Simulation summary

When NaCl-type BaSe (+3.6% [111] uniaxial strain, lateral dimensions fixed) is calculated with GW (G0W0 from PBE), the computed min. direct gap is 3.363 eV. In the lab, unstrained BaSe (NaCl type, Fm-3m) shows a smallest direct gap of 3.66 eV (single crystal, 2 K, direct gap at X point).

When TaVO5 (P2/m) (+3% biaxial (001) strain at constant perpendicular cell length) is calculated with HSEsol, the computed min. direct gap is 2.506 eV.

When Ba2CaWO6 (I4/m) is calculated with DFT (PBE), the computed min. direct gap is 2.832 eV. Experimentally, it has a band gap of 3.6 eV (powder, diffuse reflectance).

When ordered Ga0.25Al0.75N (P3m1) is calculated with DFT (PBE), the computed min. direct gap is 3.181 eV. Experimentally, Ga0.25Al0.75N (alloy, P63mc) has a band gap of 5.2 eV (film, doped, 295 K, photoluminescence).